When Pd₄PtAg₄ [I4/mmm] (+1% uniaxial strain along [001]) is calculated with r2SCAN meta-GGA, the electronic DOS in a window of about ±0.2 eV centered on the Fermi energy is 0.469 states/eV per atom, the strain energy per atom is 0.386 meV/atom and the uniaxial stress (tension positive) is 0.695 GPa.
When PtTe2 [P-3m1] (+1% uniaxial strain along [11-20], other dimensions held) is calculated with optB86b-vdW, the electronic DOS in a window of about ±0.2 eV centered on the Fermi energy is 0.428 states/eV per atom, the Fermi velocity averaged over the Fermi surface is 5.614 10⁵ m/s, the strain energy per atom is 1.116 meV/atom and the uniaxial stress (tension positive) is 1.505 GPa.
We ran GGA-PBEsol on Na [Im-3m] (-1.5% biaxial strain in the (111) plane) and found that its electronic DOS in a window of about ±0.2 eV centered on the Fermi energy is 0.454 states/eV per atom, its Fermi velocity averaged over the Fermi surface is 10.73 10⁵ m/s, its ħω_p (directional average) is 6.081 eV, its free-carrier plasma energy in the ab plane is 6.083 eV, its ωp ∥ c is 6.075 eV and its ρ0λ averaged over transport directions is 13.79 10⁻¹⁶ Ω m². Measurements on unstrained Na (bcc, Im-3m) find a plasma energy of 5.71 eV (optical).
We ran WC on RuSn₂ [I4/mcm] (-2% biaxial strain in the (110) plane) and found that its electronic DOS in a window of about ±0.2 eV centered on the Fermi energy is 0.688 states/eV per atom.
When face-centered cubic palladium is calculated with GGA-PBEsol, the electronic DOS in a window of about ±0.2 eV centered on the Fermi energy is 2.200 states/eV per atom, the Fermi velocity averaged over the Fermi surface is 2.977 10⁵ m/s, the ħω_p (directional average) is 7.488 eV and the ρ0λ averaged over transport directions is 4.048 10⁻¹⁶ Ω m². As measured, it has a plasma energy of 5.5 eV.
When CdCo₃O₄ [P4̄m2] is calculated with r2SCAN meta-GGA (remark: not the ground state), the electronic DOS in a window of about ±0.2 eV centered on the Fermi energy is 0.254 states/eV per atom, the spin polarization near the Fermi level is -90.49 % and the largest atomic spin magnetic moment is 2.535 μB.
When YLaSi₂ [Pmc2₁] is calculated with WC, the electronic DOS in a window of about ±0.2 eV centered on the Fermi energy is 0.682 states/eV per atom.
We ran GGA-PBEsol on Fe₇Al₂ [P3̄m1] (+3.6% biaxial strain in the (0001) plane, other dimensions held) and found that its electronic DOS in a window of about ±0.2 eV centered on the Fermi energy is 0.767 states/eV per atom, its spin polarization near the Fermi level is -20.20 %, its largest atomic spin magnetic moment is 2.447 μB, its strain energy per atom is 34.20 meV/atom and its direction-averaged in-plane stress σip (positive for tension) is 12.81 GPa.
When SrMg₂InGe [I4mm] is calculated with GGA-PBEsol, the electronic DOS in a window of about ±0.2 eV centered on the Fermi energy is 0.277 states/eV per atom, the isotropic shear modulus μ (Hill approximation) is 31.42 GPa, the VRH-averaged elastic modulus E is 76.08 GPa, the elastic constant C11 is 75.13 GPa, the elastic constant C12 is 27.21 GPa and the elastic constant C13 is 25.20 GPa.
When Ta2WNbC4 [Cmmm] is calculated with optB88-vdW, the electronic DOS in a window of about ±0.2 eV centered on the Fermi energy is 0.357 states/eV per atom.
We ran HISS on Ti₃MoC₂N₂ [P4mm] and found that its electronic DOS in a window of about ±0.2 eV centered on the Fermi energy is 0.322 states/eV per atom.
We ran WC on MgTi₂Mo [P4/mmm] and found that its electronic DOS in a window of about ±0.2 eV centered on the Fermi energy is 1.056 states/eV per atom and its Fermi velocity averaged over the Fermi surface is 2.587 10⁵ m/s.
We ran BLYP on cobalt titanate [R3̄] and found that its electronic DOS in a window of about ±0.2 eV centered on the Fermi energy is 0.548 states/eV per atom, its spin polarization near the Fermi level is -100 % and its largest atomic spin magnetic moment is 2.508 μB. Experiment gives it an ordered moment of 3.08 μB (ilmenite, for Co, 1.5 K, neutron powder diffraction).
When SbTe₂ [C2/m] is calculated with LAK, the electronic DOS in a window of about ±0.2 eV centered on the Fermi energy is 0.424 states/eV per atom.
When HfZr₄ [Immm] (+2% biaxial strain in the (010) plane, other dimensions held) is calculated with WC, the electronic DOS in a window of about ±0.2 eV centered on the Fermi energy is 0.969 states/eV per atom.
We ran vdW-DF-cx on Zr3N2 [R-3m] (at 3 GPa) (remark: doubtful: the average over energy may be far from the value at the Fermi level itself, and can even change the other way) and found that its electronic DOS in a window of about ±0.2 eV centered on the Fermi energy is 0.512 states/eV per atom.